r2SCAN+rVV10 gives ZrCoNi2P (space group Cmce) a volume of 12.6 Å³ per atom. r2SCAN gives lanthanum ruthenium rhodium germanide (La₂Ru₂RhGe) (space group C2/m, no. 12) a volume of 18.9 Å³ per atom. r2SCAN+rVV10 predicts that Bi (space group I4/mcm, no. 140) has a volume of 32.0 Å³ per atom. Experimentally, Bi (R-3m) has a volume of 35.38 Å³/atom (diffraction). r2SCAN gives SiP₂O₇ (space group C2/c, no. 15) (ISPIN = 1) a volume of 9.7 Å³ per atom. Experimentally, SiP2O7 (P21/c) has a volume of 10.88 Å³/atom (diffraction). r2SCAN gives neodymium indium vanadium nitride (NdInVN₃) (space group Imm2, no. 44) a volume of 14.1 Å³ per atom. r2SCAN+U predicts that CrTiMoO6 (space group P42nm) has a volume of 10.5 Å³ per atom. r2SCAN gives RbKAg2(NO3)2F2 (space group Imm2) a volume of 15.7 Å³ per atom. OFR2 gives manganese titanium silicide (Mn₂TiSi) (space group P4/mmm, no. 123) a volume of 11.8 Å³ per atom. r2SCAN gives Mn₅Ir₃Pd₄ intermetallic (space group P4/mmm, no. 123) a volume of 14.3 Å³ per atom. r2SCAN gives TiV₅Ga₂ intermetallic (space group P4₂/mcm, no. 132) a volume of 14.4 Å³ per atom. r2SCAN+rVV10 gives zinc manganese tungsten sulfide (Zn₂MnWS₆) (space group C2/m, no. 12) a volume of 18.8 Å³ per atom. r2SCAN predicts that gallium germanide (Ga₅Ge₃) (space group P6/mmm, no. 191) has a volume of 18.4 Å³ per atom. r2SCAN+rVV10 predicts that InHfPSe₆ (space group P2₁/c, no. 14) has a volume of 28.0 Å³ per atom. r2SCAN gives barium molybdenum technetium oxide (Ba₃MoTc₂O₉) (space group P6₃/mmc, no. 194) a volume of 13.6 Å³ per atom. r2SCAN+rVV10 predicts that BiCu3O4 (space group I4/mmm) has a volume of 13.0 Å³ per atom. r2SCAN+U predicts that cesium manganese fluoride (Cs₂MnF₅) (space group P4/mmm, no. 123) has a volume of 21.7 Å³ per atom. r2SCAN+rVV10 predicts that chromium molybdenum oxide (CrMo₄O₁₅) (space group P1, no. 1) has a volume of 13.0 Å³ per atom. r2SCAN+rVV10 gives C₄Sb (space group C2/m, no. 12) a volume of 15.4 Å³ per atom. r2SCAN gives copper zirconium molybdenum nitride (CuZr₂MoN₄) (space group P2₁/m, no. 11) a volume of 12.2 Å³ per atom. r2SCAN predicts that yttrium platinum silicide (Y₂Pt₃Si) (space group Pmc2₁, no. 26) has a volume of 19.0 Å³ per atom. r2SCAN+rVV10 predicts that (ClO₂)Sc₄Ge₄OF₂₇ (space group P1, no. 1) has a volume of 14.3 Å³ per atom. r2SCAN predicts that Cu₆In intermetallic (space group P3m1, no. 156) has a volume of 13.1 Å³ per atom. r2SCAN+U gives NiSi₂O₅ (space group Pbcm, no. 57) a volume of 11.8 Å³ per atom. r2SCAN gives lutetium aluminum tungsten nitride (Lu₂AlWN₅) (space group P4/nmm, no. 129) (ISPIN = 1) a volume of 13.0 Å³ per atom. r2SCAN predicts that GeNbO (space group I4/mmm, no. 139) has a volume of 13.4 Å³ per atom. r2SCAN gives aluminum tungsten nitride (Al₂WN₄) (space group Cmmm, no. 65) a volume of 10.6 Å³ per atom. r2SCAN gives zirconium chromium silicide (Zr₂Cr₃Si₅) (space group Ibam, no. 72) a volume of 14.6 Å³ per atom. r2SCAN gives magnesium beryllium oxide (Mg₂BeO₃) (space group P6̄2m, no. 189) a volume of 9.2 Å³ per atom. r2SCAN predicts that cobalt titanium tungsten nitride (CoTi₂WN₅) (space group Cm, no. 8) has a volume of 10.2 Å³ per atom. r2SCAN gives Cu8Bi (space group P3) a volume of 14.2 Å³ per atom. r2SCAN+U predicts that Mn₂Sc₂SiF₆ (space group Fd3̄m, no. 227) has a volume of 16.1 Å³ per atom. r2SCAN+U gives lanthanum copper oxide (La₄Cu₄O₉) (space group Pm, no. 6) a volume of 17.1 Å³ per atom.